Q: What does rev-vdW-DF2 give for rhombohedral strontium phosphide (Sr2P) (R-3m)?
A: The computed energy band gap is 0.00 eV.

Task: estimate the PBE0 result for In2NP (P3m1) (at 1.5 GPa).
Answer: computed energy band gap 0.42 eV

Task: estimate the HSE06 result for tetragonal HIRb4Te (I4mm).
Answer: computed energy band gap 2.89 eV

Task: estimate the HSE06 result for cubic CHf3Si (Pm-3m).
Answer: computed energy band gap 0.00 eV

Task: estimate the DD-PBE0 result for ScAlO3 perovskite (Pnma).
Answer: computed energy band gap 7.32 eV

Task: estimate the DD-r2SCANH result for rhombohedral calcium magnesium sulfide (CaMgS2) (R-3m).
Answer: computed energy band gap 4.33 eV

Q: What does rVV10 give for H2AlI5 (P1)?
A: The computed energy band gap is 2.81 eV.

Task: estimate the PBEsol result for ZnAu3 (Pm-3m).
Answer: computed energy band gap 0.00 eV

Q: What does GLLB-SC give for rhombohedral magnesium zirconium nitride (MgZrN2) (R-3m) ((0001)-plane biaxial strain: +2%)?
A: The computed energy band gap is 2.64 eV.

Task: estimate the HSE06 result for tetragonal Hf3ZnAl2 intermetallic (P4/mmm).
Answer: computed energy band gap 0.00 eV

Q: What does HSE06+D3(BJ) give for TiSTe (P-6m2) (on the lattice of MoSTe)?
A: The computed energy band gap is 0.00 eV.

Q: What does HSE06+D3(BJ) give for CSe2 (C2/c)?
A: The computed energy band gap is 2.54 eV.

Q: What does HSE06 give for tetragonal Pd2Ni intermetallic (I4/mmm) (uniaxially strained by +3% along [001], zero transverse strain)?
A: The computed energy band gap is 0.00 eV.

Task: estimate the rev-vdW-DF2 result for rhombohedral magnesium mercury sulfide (Mg2Hg3S5) (R-3m).
Answer: computed energy band gap 0.00 eV

Task: estimate the HSE06 result for tetragonal AsCs2Mg2P (P4mm).
Answer: computed energy band gap 1.95 eV

When unstrained MoP2 (orthorhombic Cmc21) is measured, the band gap is 0 eV (metallic, no gap).
Task: estimate the PBEsol result for MoP2 (Cmc21) (-1.5% uniaxial strain along [100], other dimensions held).
Answer: computed energy band gap 0.00 eV

Task: estimate the DD-PBE0+SOC result for orthorhombic calcium yttrium oxide (CaY2O4) (Cmcm).
Answer: computed energy band gap 5.57 eV

Task: estimate the HSE06 result for YRu2GeSi (I4mm) (+1% biaxial strain in the (001) plane).
Answer: computed energy band gap 0.00 eV

Q: What does OFR2 give for hexagonal ditungsten nitride (W2N) (P63/mmc) ((0001)-plane biaxial strain: -0.8%)?
A: The computed energy band gap is 0.00 eV.

Q: What does HSE06 give for trigonal Cd4SSeTe2 (P3m1)?
A: The computed energy band gap is 0.97 eV.

Experiment gives GaN (F-43m) a band gap of 3.27 eV (sphalerite).
Q: What does B3LYP give for zinc-blende GaN (F-43m)?
A: The computed energy band gap is 3.21 eV.

Task: estimate the PBEsol result for CaZn2As2 (P-3m1).
Answer: computed energy band gap 0.43 eV

Q: What does PBEsol give for tetragonal iridium aluminum germanide (Ir5Al4Ge) (P4/mmm) (uniaxial [110] strain of +1%)?
A: The computed energy band gap is 0.00 eV.

Task: estimate the DD-r2SCANH result for rhombohedral Ag2Br6GeSn (R3) (uniaxial [0001] strain of -3%).
Answer: computed energy band gap 4.42 eV